Simulation summary

crystal & symmetry & case & method & calculated largest gap near E$_F$ [eV] & calculated energy gap between occupied and unoccupied states [eV] & experiment \\
\hline
Zn$_4$Mg$_3$O$_7$ & R3m & neutral Zn vacancy (site 1 of 4), 42-atom supercell & GGA-PBEsol & 1.241 & 0.000 & - \\
15R-ZnS & R3m & neutral S vacancy (site 3 of 5), 40-atom supercell & HSE06@PBE & 2.532 & 2.532 & undoped ZnS (F-43m): band gap 3.72 eV (single crystal, 300 K) \\